{"formula": "Engel's salt (KMgH9C2O10)", "case": "neutral vacant H site (Va_H) (site 4 of 5), 46-atom supercell", "xc": "DD-RSH-CAM", "calculated HOMO-LUMO gap [eV]": 7.277, "total magnetization of the cell [μB]": 1, "maximum local spin moment [μB]": 0.448}
{"formula": "Co1 Fe4 Ga1", "sg": "Cm, no. 8", "xc": "HSE06 hybrid DFT", "V/N [Å³/atom]": 13}
{"formula": "Ba2CuGa7", "sg": "Cmm2", "xc": "vdW-DF3-opt2", "remark": "doubtful", "D(E) averaged from about 0.4 eV below to about 0.4 eV above EF [states/eV per atom]": 0.359}
{"formula": "Hf2 Pt3 Se5 Te5", "sg": "P1, no. 1", "case": "neutral Li at an interstitial site (Li_i), 30-atom supercell", "xc": "HSE06+D3(BJ)", "D(E) averaged from about 0.4 eV below to about 0.4 eV above EF [states/eV per atom]": 0.261}
{"formula": "B2 Ge1 La3 Rh9", "sg": "P-3m1, no. 164", "case": "neutral B self-interstitial (B_i), 30-atom supercell", "xc": "optB88-vdW", "D(E) averaged from about 0.4 eV below to about 0.4 eV above EF [states/eV per atom]": 0.365}
{"formula": "Re1 Si1 Ta1 (10-10) surface", "sg": "P-62m, no. 189", "case": "11.8-Å-thick slab", "xc": "MS1", "remark": "doubtful: it includes the strain energy of another functional's geometry", "surface energy γ [J m-2]": 2.6}
{"formula": "Nb1 Ta1 Ti1", "sg": "P3m1, no. 156", "case": "Sc atom occupying a Ti lattice site (Sc_Ti), sublattice concentration 1/9", "xc": "GGA-PBEsol", "D(E) averaged from about 0.4 eV below to about 0.4 eV above EF [states/eV per atom]": 1.415}
{"formula": "calcium molybdate", "sg": "I41/amd, no. 141", "case": "neutral vacant O site (Va_O), 48-atom cell, μi = μi(pure element)", "xc": "GGA-PBEsol", "ΔEf [eV]": 5.2}
{"formula": "Ag1 As5 Ba8", "sg": "I-4, no. 82", "case": "Ge atom occupying an As lattice site (Ge_As) (site 1 of 2), Ge doping level: 20%", "xc": "GGA-PBEsol", "total magnetization of the cell [μB]": 1}
{"formula": "Ge2 Ru3 Sc3 Si1", "sg": "P-62m, no. 189", "xc": "SevenNet-0 (machine-learned potential)", "arithmetic mean of the Voigt and Reuss shear moduli [GPa]": 38.52, "Hill Young's modulus EH [GPa]": 106.6, "c11 [GPa]": 205.0, "c12 [GPa]": 139.6, "c13 [GPa]": 128.0, "c33 [GPa]": 178.9}
{"formula": "Ir1 K1 Li6 O6", "sg": "R-3m, no. 166", "case": "neutral vacant O site (Va_O), 28-atom supercell", "xc": "optB88-vdW", "D(E) averaged from about 0.4 eV below to about 0.4 eV above EF [states/eV per atom]": 0.330, "spin polarization near the Fermi level [%]": -72.35, "total magnetization of the cell [μB]": 4.001, "maximum local spin moment [μB]": 1.350}
{"formula": "1T-niobium diselenide", "case": "Ni atom occupying a Nb lattice site (Ni_Nb), Ni doping level: 11.1%", "xc": "rev-vdW-DF2", "D(E) averaged from about 0.4 eV below to about 0.4 eV above EF [states/eV per atom]": 0.539}
{"formula": "lithium aluminum telluride (110) surface", "sg": "I-42d, no. 122", "case": "6.7-Å-thick slab", "xc": "HISS", "ionization energy [eV]": 6.4}
{"formula": "ordered Ba0.5Sr0.25Ca0.25Te", "sg": "P2/m, no. 10", "case": "Sb atom occupying a Te lattice site (Sb_Te) (next to 3 Ba, 2 Ca and 1 Sr), sublattice concentration 1/16", "xc": "HSEsol", "calculated largest energy gap near the Fermi level [eV]": 1.039, "calculated HOMO-LUMO gap [eV]": 0.664, "total magnetization of the cell [μB]": 1, "maximum local spin moment [μB]": 0.518}
{"formula": "N3 Y1 Zr2", "sg": "I4/mmm, no. 139", "xc": "HSE06 hybrid DFT", "D(E) averaged from about 0.4 eV below to about 0.4 eV above EF [states/eV per atom]": 0.217}
{"formula": "Al6 As1 N5", "sg": "R3, no. 146", "case": "Se atom occupying an As lattice site (Se_As), sublattice concentration 1/4", "xc": "HSE06 hybrid DFT", "calculated largest energy gap near the Fermi level [eV]": 3.176, "calculated HOMO-LUMO gap [eV]": 0.000}
{"formula": "Cs1 H3 Na2", "sg": "Immm, no. 71", "xc": "HSE06 hybrid DFT", "calculated band gap Eg [eV]": 3.9}
{"formula": "B1 Bi2 Sc4", "sg": "I4/mmm, no. 139", "xc": "r2SCAN meta-GGA", "D(E) averaged from about 0.2 eV below to about 0.2 eV above EF [states/eV per atom]": 0.675}
{"formula": "Ba1 Ca2 Cu1 La1", "sg": "P4/mmm, no. 123", "case": "neutral Ar at an interstitial site (Ar_i), 30-atom supercell", "xc": "GGA-PBEsol", "D(E) averaged from about 0.4 eV below to about 0.4 eV above EF [states/eV per atom]": 1.156}
{"formula": "Pt8 V1 (110) surface", "sg": "I4/mmm, no. 139", "case": "5.9-Å-thick slab", "xc": "WC", "WF [eV]": 5.3}
{"formula": "Ir6 Rh1 V1", "sg": "P4/mmm, no. 123", "case": "Fe atom occupying an Ir lattice site (Fe_Ir) (next to 8 Ir and 4 Rh), sublattice concentration 1/24", "xc": "PET-OMat-S (machine-learned potential)", "substitution energy E_sub [eV]": 0.1}
{"formula": "F2 N1 P1", "sg": "Cmc21, no. 36", "xc": "PBEsol+D3(BJ)", "V/N [Å³/atom]": 12, "experiment": "volume 14.20 Å³/atom (diffraction)"}
{"formula": "Al3 Cu2 Pt1 Zr3", "sg": "P-62m, no. 189", "xc": "HSE06 hybrid DFT", "calculated band gap Eg [eV]": 0.0}
{"formula": "Ge3 Nb2 Zr3", "sg": "P63/mcm, no. 193", "case": "neutral vacant Ge site (Va_Ge), 32-atom supercell", "xc": "r2SCAN meta-GGA", "D(E) averaged from about 0.4 eV below to about 0.4 eV above EF [states/eV per atom]": 0.576}